Task: estimate the r²SCAN+SOC result for LaInSi2 (P-3m1, no. 164) (-3% (11-20) biaxial strain).
Answer: volume per atom 23.0 Å^3/atom

Q: What does HSE06 hybrid DFT give for FrK3Br4 (Cmmm, no. 65) (in the unit cell of FrRb3Br4) (remark: without LO-TO splitting)?
A: The maximum zone-center phonon frequency (no LO-TO splitting) is 107 cm-1.

Q: What does r2SCAN meta-GGA give for HfCuSn (P63mc, no. 186) (uniaxial strain ε = -1% along [1-100])?
A: The volume per atom is 18.3 Å^3/atom.

Q: What does DFT-LDA give for PN2F5 (Immm, no. 71) (remark: doubtful: it includes the strain energy of another functional's geometry)?
A: The formation energy from the elements is -2.02 eV per atom.

Q: What does HSE06 hybrid DFT give for WC-type MoN (P-6m2)?
A: The calculated VBM–CBM gap is 0.00 eV.
Experiment gives MoN (P63mc) a band gap of 0 eV (a metal, no gap).

Task: estimate the PET-OMAD-S (machine-learned potential) result for Lu10CuAu (I4/mmm, no. 139) (uniaxial strain ε = +2.4% along [001]).
Answer: volume per atom 25.1 Å^3/atom

Q: What does RPA@r²SCAN give for TiRhCuAl (F-43m, no. 216)?
A: The formation energy from the elements is -0.62 eV per atom.

Q: What does PET-MAD-S 1.6 (machine-learned potential) give for YNbO4 (I41/amd, no. 141)?
A: The elastic stiffness constant C44 is 34.39 GPa, the maximum zone-centre vibrational frequency of the computational cell is 890.7 cm-1, the isotropic Poisson ratio (VRH) is 0.345, the vL (polycrystal) is 6.411 km/s, the transverse acoustic velocity vT in polycrystalline form is 3.118 km/s and the θD^el is 427.2 K.

Q: What does DFT (PBEsol) give for ZrNiCuAl (F-43m, no. 216) (+1.5% (001) biaxial strain)?
A: The lowest zone-centre optic mode frequency (negative when imaginary) is 117.2 cm-1.

Task: estimate the rev-vdW-DF2 result for ZrNbGe2Sb2 (P4mm, no. 99).
Answer: formation energy from the elements -0.49 eV per atom

Q: What does r²SCAN-L give for Cr3Si-type Ta3Pt?
A: The DOS within ~0.2 eV of EF is 1.165 states/eV per atom.

Q: What does DFT (PBEsol) give for Rb2H2SSe (Pm, no. 6)?
A: The formation energy from the elements is -0.74 eV per atom.